Simulation summary

Formula	Space group	Case	Functional	Remark	Result	expt.
tetragonal Fe2CoPd9	P4/mmm, #123	-	PBEsol	-	density of states within about 0.4 eV of the Fermi level 1.141 states/eV per atom; spin polarisation near the Fermi level -53.80 %; largest spin moment on one atom 3.233 μB	-
LiAg2TaSe4	I-4	-1.5% uniaxial strain along [100]	HSE06	-	volume 26.3 Å³/atom	-
B2 HfRu	Pm-3m, #221	+3% uniaxial strain along [111], other dimensions held	r2SCAN	-	density of states within about 0.2 eV of the Fermi level 0.184 states/eV per atom; mean Fermi velocity 7.246 10⁵ m/s; energy relative to the unstrained cell 13.82 meV/atom; uniaxial stress, positive in tension 8.805 GPa	-
orthorhombic Mn2FeAl5	Amm2, #38	-	SevenNet-l3i5 (machine-learned potential)	-	energy of formation -0.25 eV/atom	-
monoclinic OsRuRh8	P2/m, #10	-1% biaxial strain in the (100) plane	r2SCAN	-	lattice constant a 4.677 Å; lattice constant b 2.659 Å; lattice constant c 10.99 Å; density 13.68 g/cm³; mean distance to the nearest neighbour 2.649 Å; shortest distance from Os to its first shell of neighbours 2.643 Å	-
tetragonal Li2MgSnS4	I-4, #82	-	PET-MAD-S 1.6 (machine-learned potential)	-	shear modulus (Hill average) 17.35 GPa; Young's modulus (Hill average) 45.34 GPa; elastic constant C11 51.10 GPa; elastic constant C12 29.12 GPa; elastic constant C13 34.64 GPa; elastic constant C33 55.09 GPa	-
rhombohedral VMoO2	R-3m, #166	-	PBEsol+DMFT	-	computed band gap 0.00 eV	-
tetragonal LuSbO4	I41/a, #88	-	PBEsol	doubtful	hole mass (harmonic mean over directions) 3.580 m_e	-
Mn2CoMg	F-43m	on the lattice of Mn2CoAl	r2SCAN	-	net moment 1.96 μB/atom	-
orthorhombic CsAuS2	Cmcm, #63	-	HSE06	-	computed smallest direct gap 2.518 eV; hole mass (harmonic mean over directions) 1.107 m_e	-
SnNS3	R-3	-	LDA	-	density of states within about 0.2 eV of the Fermi level 0.252 states/eV per atom	-
monoclinic Cu2GeSe3	Cm, #8	-	MACE-MPA-0 (machine-learned potential)	-	volume 22.4 Å³/atom	Cu2GeSe3 (Cc): volume 21.48 Å³/atom (293 K, diffraction)